Calculated properties

formula; space group; system; experiment; method; remark; result
monoclinic Y6InGa2P3; C2/m, no. 12; -; -; LDA; doubtful: it includes the strain energy of another functional's geometry; Y2InP–Y2GaP mixing energy (R-3m endmembers as reference) 9.479 meV atom⁻¹
trigonal NaLiGeF6; P312, no. 149; -; -; r2SCAN; -; ΔE_f -2.95 eV per atom
tetragonal AgCd2AlTe4; I-42m, no. 121; ε_biax = +3% in the (001) plane, all other strains zero; -; HSE06; -; "calculated E_g^dir 1.537 eV; energy relative to the unstrained structure 15.53 meV atom⁻¹; mean biaxial stress (tension positive) 2.343 GPa"
trigonal ZrWS2Te2; P3m1, no. 156; at 6 GPa; -; r2SCAN; -; calculated bandgap energy 0.00 eV
tetragonal CuMg2AlS4; I-42m, no. 121; -; -; r2SCAN; doubtful; hole effective mass m_h* harmonically averaged over directions 1.808 mₑ
rhombohedral TiV2MoO6; R3, no. 146; +2.4% isotropic strain within the (11-20) plane; -; PET-OMat-S (machine-learned potential); -; cell volume per atom 11.5 Å3/atom
zinc blende GaSb; -; -; thermal conductivity 33 W/(m K) (zincblende, 298 K); PBEsol; -; "average κ_L at 300 K 32.15 W/(m K); orientation-averaged phonon thermal conductivity at 300 K for isotopically pure material 33.02 W/(m K)"
Sc3FeO; Pm-3m; -; -; LDA+SOC; -; net magnetic moment μ 0.25 μB/atom
trigonal Sc2C; P-3m1, no. 164; +0.5% isotropic strain within the (0001) plane; -; HSE06; without LO-TO splitting; highest Γ-point phonon frequency 464 cm-1
Sr4N2HI; R-3m; -; -; PET-OMat-S (machine-learned potential); -; lowest zone-centre optic mode frequency (negative when imaginary) 43.50 cm-1
W2SSe3; P-1; -; -; MS1; doubtful: it includes the strain energy of another functional's geometry; ΔE_f -0.45 eV per atom
orthorhombic AuAsS; Pnma, no. 62; in the CuAsS lattice; -; r2SCAN; -; electronic DOS in a window of about ±0.4 eV centered on the Fermi energy 0.172 states/eV per atom
TaAu2; I4/mmm; -; -; r2SCAN; -; "D_calc 18.41 g cm⁻³; average distance from each atom to its closest neighbor 2.824 Å; a 3.413 Å; cell parameter along the c axis 8.907 Å; ⟨d_NN⟩ (Ta site, 10-fold coordination) 2.864 Å"
trigonal ordered Cd0.5Hg0.5S; P3m1, no. 156; +2.4% isotropic strain within the (0001) plane; -; PET-OMat-S (machine-learned potential); -; "energy relative to the unstrained structure 8.330 meV atom⁻¹; mean biaxial stress (tension positive) 2.062 GPa"
tetragonal Ba2AlO3Cl; P4/nmm, no. 129; -; -; PBEsol; without LO-TO splitting; highest Γ-point phonon frequency 688 cm-1
tetragonal MgTiPt2; P4/mmm, no. 123; -; -; SCAN+rVV10; -; net magnetic moment μ 0.14 μB/atom
wurtzite InP; -; -; InP (P63mc): band gap 1.42 eV (nanostructure, 300 K, photoluminescence); HSE06; -; calculated bandgap energy 1.45 eV
layered LiMoO2; R-3m; -; -; LDA; -; cell volume per atom 8.6 Å3/atom
cubic Rh3In; Pm-3m, no. 221; -; -; vdW-DF; without LO-TO splitting; highest Γ-point phonon frequency 200 cm-1
hexagonal La2Ni3Ga; P-6m2, no. 187; -; -; PBEsol; -; ΔE_f -0.38 eV per atom
NbMo; Imma; -; Nb0.5Mo0.5 (alloy, bcc, Im-3m): Debye temperature 380 K (calorimetric); PBEsol; -; "polycrystalline longitudinal sound velocity 6.027 km/s; shear sound speed (polycrystalline) 3.019 km/s; Debye temperature from elastic constants 397.6 K"
Ti3CuRh2; P4/mmm; -; -; r2SCAN; -; ΔE_f -0.56 eV per atom
In2GaAlAs3P; Cm; +2% biaxial strain in the (001) plane, other dimensions held; -; MN15-L; -; calculated E_g^dir 1.110 eV
monoclinic RbAsF4; C2, no. 5; -; -; HLE16; -; "mean electronic dielectric constant ε_∞ 1.891; polarization-averaged long-wavelength refractive index 1.375"
monoclinic GaAl2BSb4; Pm, no. 6; -; -; PBEsol; -; ΔE_f 0.09 eV per atom
KRb2Sc3Te6; Cm; -; -; AK13; -; "mean electronic dielectric constant ε_∞ 6.087; polarization-averaged long-wavelength refractive index 2.467"
monoclinic ordered GeI0.75Br1.25; Cm, no. 8; -; -; rVV10; -; cell volume per atom 32.6 Å3/atom
tetragonal LiCa2PSe; P4/mmm, no. 123; -; -; PET-OMat-S (machine-learned potential); -; "C44 7.05 GPa; ν_H 0.275"
orthorhombic La2Zn2GeSn; Amm2, no. 38; -; -; r2SCAN; -; electronic DOS in a window of about ±0.4 eV centered on the Fermi energy 0.577 states/eV per atom
monoclinic GeSeSO8; Cm, no. 8; -; -; r²SCAN+D3(BJ); -; effective mass of electrons 0.70 mₑ
tetragonal Mg2ScCu; I4/mmm, no. 139; -; -; PBEsol; -; "electronic DOS in a window of about ±0.2 eV centered on the Fermi energy 0.722 states/eV per atom; shear modulus (VRH average) 30.76 GPa; Hill Young's modulus E_H 78.27 GPa; C11 93.18 GPa; C12 34.29 GPa; C13 48.19 GPa"
tetragonal Lu10CuAu; I4/mmm, no. 139; uniaxially strained by +1.2% along [001]; -; HSE06; -; cell volume per atom 28.0 Å3/atom